Simulation summary

## tetragonal AgPbTeF (P4/nmm, No. 129), external pressure of 3 GPa
r²SCANh results
calculated minimum vertical band gap: 2.335 eV

## trigonal InSb₃N₂As₂ (P3m1, No. 156)
HSE06 results
calculated minimum vertical band gap: 0.850 eV
directionally averaged hole effective mass (harmonic mean): 0.208 m₀

## rhombohedral Li₄SrSb₂ (R3̄m, No. 166)
HSE06 results
calculated minimum vertical band gap: 2.064 eV

## monoclinic Al₃BNP₃ (Cm, No. 8), external pressure of 6 GPa
optB88-vdW results
calculated minimum vertical band gap: 0.410 eV

## trigonal MgCd₂S₂Te (P3m1, No. 156), external pressure of 1.5 GPa
evGW@r²SCAN results
calculated minimum vertical band gap: 1.393 eV

## HP3-SiS₂, biaxial ε∥ = +0.8%, (110) plane
HSE06 results
calculated minimum vertical band gap: 4.392 eV

## monoclinic KAgO₂ (C2/c, No. 15), biaxial ε∥ = +1%, (001) plane
HSE06 results
calculated minimum vertical band gap: 3.208 eV

## trigonal ordered WSe₁.₅Te₀.₅ (P3m1, No. 156), biaxial ε∥ = +3%, (0001) plane
M06-SX results
calculated minimum vertical band gap: 1.177 eV

## hexagonal LiCl (P6₃/mmc, No. 194)
HSEsol+SOC results
calculated minimum vertical band gap: 6.877 eV
experiment: LiCl (NaCl structure, Fm-3m): band gap = 9.5 eV (approximate value)

## α-N (Pa3̄, No. 205), external pressure of 4.5 GPa
rev-vdW-DF2 results
calculated minimum vertical band gap: 6.641 eV
experiment: N2 (Pa-3): optical gap = 8.5 eV (film, 6 K, VUV absorption)

## tetragonal PbCl₄ (I4̄2m, No. 121), external pressure of 3 GPa
HSE06+D3 results
calculated minimum vertical band gap: 2.872 eV

## AgAlO2 (P63/mmc), +1% uniaxial strain along [0001]
HSE06 results
calculated minimum vertical band gap: 3.925 eV